Compound & Symmetry & System & Theory & Result & lab value \\
\hline
phenakite (Be$_2$SiO$_4$) & - & - & r²SCAN & cohesive energy 6.39 eV per atom & - \\
jeppeite (K$_2$Ti$_6$O$_{13}$) & - & - & rev-vdW-DF2 & lattice constant a 15.620 Å; lattice constant b 3.796 Å; lattice constant c 9.160 Å; cell angle β 99.73 degrees & - \\
K$_2$Si$_2$O$_5$ & Cc & - & AM05 & calculated band gap 4.5 eV & - \\
rocksalt SmS & - & 4f states included as valence states & r²SCAN0 & calculated least direct gap 1.04 eV & smallest direct gap 0.4 eV (black (divalent) phase, single crystal, 295 K, reflectivity with Kramers-Kronig transformation) \\
orthorhombic EuF$_3$ & - & - & PBE0 & calculated band gap 5.8 eV & - \\
δ-VN & - & - & optB88-vdW & spin moment of V 0.00 μB & - \\
BiTeCl & P63mc & - & B3LYP & lattice constant a 4.379 Å; lattice constant c 15.042 Å & a = 4.245, c = 12.399 Å (hexagonal layered low-pressure phase, single crystal, single-crystal XRD) \\
spessartine garnet Mn$_3$Al$_2$Si$_3$O$_{12}$ & - & - & AM05 & elastic constant C33 279 GPa; elastic constant C44 79.8 GPa; elastic constant C66 79.8 GPa & C44 95 GPa (295 K, Brillouin scattering) \\
rock-salt NbC & Fm-3m & - & SCAN & elastic constant C33 690 GPa; elastic constant C44 182 GPa; elastic constant C66 182 GPa & C44 150 GPa (rock salt, single crystal) \\
BiTaO$_4$ & Pnna & with r2SCAN cell and atomic positions & QSGW & calculated band gap 5.8 eV & BiTaO4 (P-1): band gap 2.77 eV (powder, UV-visible diffuse reflectance) \\
tetragonal BiOBr & P4/nmm & on the r2SCAN+rVV10 structure & an optimally tuned hybrid with spin-orbit coupling & calculated band gap 3.3 eV & band gap 2.64 eV (matlockite, indirect) \\
C15 ZrCo$_2$ & Fd$\bar{3}$m & - & r²SCANh & volume 14 Å³ per atom & volume 13.89 Å³/atom (diffraction) \\